DFT results

compound; space group; theory; result; expt.
BaMg28CdZn2O32; #139; r2SCANh; calculated band gap 4.14 eV; -
Zr2Co; #140; DFT-PBEsol; bulk modulus 124 GPa; bulk modulus 100 GPa (tetragonal CuAl2-type, 303 K, high-pressure synchrotron XRD)